DFT results

LaYNi8Ge2 (Immm) / optB88-vdW (remark: doubtful: it includes the strain energy of another functional's geometry) / energy of mixing from LaNi4Ge and YNi4Ge in the Cmmm structure 1.429 meV/atom
ScIn2AlN4 (R-3m, No. 166), under 8 GPa pressure / r2SCAN / change in volume -3.472 %
HfTe2 (hafnium ditelluride) (P63mc, No. 186), under 4.5 GPa pressure / rVV10 / volume 28.4 Å³ per atom
cubic aluminum arsenide / evGW@r²SCAN / calculated band gap 2.40 eV [experimental value: band gap = 2.16 eV]